First-principles data

DFT (PBEsol) predicts that the (110) surface plane of AuLaYZn (#99) (d_slab = 5.1 Å) (remark: doubtful) has an electronic DOS in a window of about ±0.2 eV centered on the Fermi energy of 1.171 states/eV per atom.
r2SCAN+SOC gives the (100) surface plane of GaLa2Ni2 (#65) (d_slab = 9.8 Å) an electronic DOS in a window of about ±0.2 eV centered on the Fermi energy of 0.743 states/eV per atom.
HSE06 hybrid DFT gives the (10-10) surface plane of Ga4IrRh2Sr (#166) (d_slab = 6.1 Å) an electronic DOS in a window of about ±0.2 eV centered on the Fermi energy of 0.418 states/eV per atom.
r2SCAN+SOC predicts that the (100) surface plane of Bi4Sc5Se (#139) (d_slab = 8.3 Å) has an electronic DOS in a window of about ±0.2 eV centered on the Fermi energy of 0.488 states/eV per atom.
DFT (PBEsol) gives the (10-10) surface plane of Al3Ir2RhZr3 (#189) (d_slab = 6.1 Å) an electronic DOS in a window of about ±0.2 eV centered on the Fermi energy of 0.803 states/eV per atom.
r2SCAN meta-GGA predicts that the (100) surface of Mg3Rh2Zn4 (C2/m) (12.5 Å film) has an electronic DOS in a window of about ±0.2 eV centered on the Fermi energy of 0.317 states/eV per atom.
r2SCAN meta-GGA predicts that the (001) surface of FeZn2 (Cmcm) (12.6 Å film) has an electronic DOS in a window of about ±0.2 eV centered on the Fermi energy of 0.481 states/eV per atom, a spin polarization P close to the Fermi level of -37.66 % and a max. atomic spin moment m_s of 2.978 μB.
rVV10 gives Fe3Si (#194) an electronic DOS in a window of about ±0.2 eV centered on the Fermi energy of 1.167 states/eV per atom, a spin polarization P close to the Fermi level of -2.00 %, a max. atomic spin moment m_s of 1.794 μB, a magnetocrystalline anisotropy energy (positive for an easy axis) of 0.110 meV/atom, a K_u of 1.566 MJ/m³ and a μ_orb of the most magnetic element of 0.045 μB. As measured, Fe3Si (D0_3 (AlFe3 type), Fm-3m) has a magnetic anisotropy constant of 0.0108 MJ/m³ (0 K). As measured, Fe3Si (DO3 ordered, Fm-3m) has an ordered moment of 1.35 μB (for Fe, polarized neutron diffraction).
r2SCAN meta-GGA predicts that the (11-20) surface plane of CuPY (#187) (d_slab = 11.7 Å) (remark: doubtful) has an electronic DOS in a window of about ±0.2 eV centered on the Fermi energy of 0.554 states/eV per atom.
DFT (PBEsol) predicts that the (010) surface of MgRhSi2 (Cmcm) (13.4 Å film) has an electronic DOS in a window of about ±0.2 eV centered on the Fermi energy of 0.276 states/eV per atom.
WC predicts that the (10-10) surface of Ca2Cu3Zn (P63/mmc) (4.6 Å film) has an electronic DOS in a window of about ±0.2 eV centered on the Fermi energy of 0.465 states/eV per atom.
r2SCAN meta-GGA gives the (110) surface plane of Ga4Ir3Pt (#123) (d_slab = 10.3 Å) an electronic DOS in a window of about ±0.2 eV centered on the Fermi energy of 0.321 states/eV per atom.
DFT-LDA predicts that the (110) surface plane of Sc4Y (#87) (d_slab = 15.5 Å) has an electronic DOS in a window of about ±0.2 eV centered on the Fermi energy of 2.041 states/eV per atom.
DFT (PBEsol) predicts that the (11-20) surface plane of C2GeHf4P (#187) (d_slab = 8.3 Å) has an electronic DOS in a window of about ±0.2 eV centered on the Fermi energy of 0.356 states/eV per atom.
PBEsol+SOC predicts that the (10-10) surface of WNi2 (P6/mmm) (10.5 Å film) has an electronic DOS in a window of about ±0.2 eV centered on the Fermi energy of 0.934 states/eV per atom.
r2SCAN+D3(BJ)-ATM+SOC gives CuHfPdSi2 (#119) an electronic DOS in a window of about ±0.2 eV centered on the Fermi energy of 0.253 states/eV per atom.
DFT (PBEsol) gives the (100) surface of Pd5Au2Te (I4/mmm) (10.2 Å film) an electronic DOS in a window of about ±0.2 eV centered on the Fermi energy of 0.778 states/eV per atom.
r2SCAN+rVV10 predicts that the (010) surface plane of AlNi2P (#14) (d_slab = 8.2 Å) has an electronic DOS in a window of about ±0.2 eV centered on the Fermi energy of 0.490 states/eV per atom.
DFT (PBEsol) predicts that the (010) surface of Sc4CN (C2/m) (9.7 Å film) has an electronic DOS in a window of about ±0.2 eV centered on the Fermi energy of 0.891 states/eV per atom.
BEEF-vdW predicts that the (110) surface plane of Au8Ir (#139) (d_slab = 6.1 Å) has an electronic DOS in a window of about ±0.2 eV centered on the Fermi energy of 0.595 states/eV per atom.
DFT (PBEsol) gives the (10-10) surface plane of AlInLa2Pd4 (#164) (d_slab = 3.9 Å) an electronic DOS in a window of about ±0.2 eV centered on the Fermi energy of 0.746 states/eV per atom.
BEEF-vdW gives the (110) surface plane of Al2CuRu (#225) (d_slab = 8.4 Å) an electronic DOS in a window of about ±0.2 eV centered on the Fermi energy of 0.412 states/eV per atom.
WC predicts that the (110) surface plane of Mg2PtSn (#123) (d_slab = 8.9 Å) (remark: doubtful) has an electronic DOS in a window of about ±0.2 eV centered on the Fermi energy of 0.426 states/eV per atom.
DFT-LDA predicts that the (010) surface plane of In2Te (#63) (d_slab = 19.4 Å) has an electronic DOS in a window of about ±0.2 eV centered on the Fermi energy of 0.372 states/eV per atom.
HSE06 hybrid DFT gives the (11-20) surface plane of C4NbSiTa2 (#156) (d_slab = 6.6 Å) an electronic DOS in a window of about ±0.2 eV centered on the Fermi energy of 0.261 states/eV per atom.
DFT-LDA predicts that Cu2GaNi3 (#164) has an electronic DOS in a window of about ±0.2 eV centered on the Fermi energy of 0.496 states/eV per atom.
r2SCAN+rVV10 gives the (001) surface plane of Co3Ru2 (#71) (d_slab = 12.6 Å) an electronic DOS in a window of about ±0.2 eV centered on the Fermi energy of 1.018 states/eV per atom, a spin polarization P close to the Fermi level of -37.36 % and a max. atomic spin moment m_s of 2.060 μB.
r2SCAN+SOC predicts that the (100) surface plane of Al3CuRu2 (#129) (d_slab = 10.6 Å) (remark: doubtful) has an electronic DOS in a window of about ±0.2 eV centered on the Fermi energy of 0.389 states/eV per atom.
r2SCAN+SOC predicts that the (100) surface of PtAuCuIn (I-4m2) (8.0 Å film) has an electronic DOS in a window of about ±0.2 eV centered on the Fermi energy of 0.336 states/eV per atom.
HSE06 hybrid DFT predicts that a film, in (11-20) orientation, of AlCaCu2 (≈10-Å-thick layer) has an electronic DOS in a window of about ±0.2 eV centered on the Fermi energy of 0.419 states/eV per atom.
r2SCAN meta-GGA predicts that the (101) surface plane of CuSc5Zn4 (#123) (d_slab = 9.6 Å) has an electronic DOS in a window of about ±0.2 eV centered on the Fermi energy of 0.862 states/eV per atom.
HSE06 hybrid DFT predicts that a film, in (001) orientation, of CaO3Ru (≈8-Å-thick layer) has an electronic DOS in a window of about ±0.2 eV centered on the Fermi energy of 0.102 states/eV per atom, a spin polarization P close to the Fermi level of -100 % and a max. atomic spin moment m_s of 1.251 μB.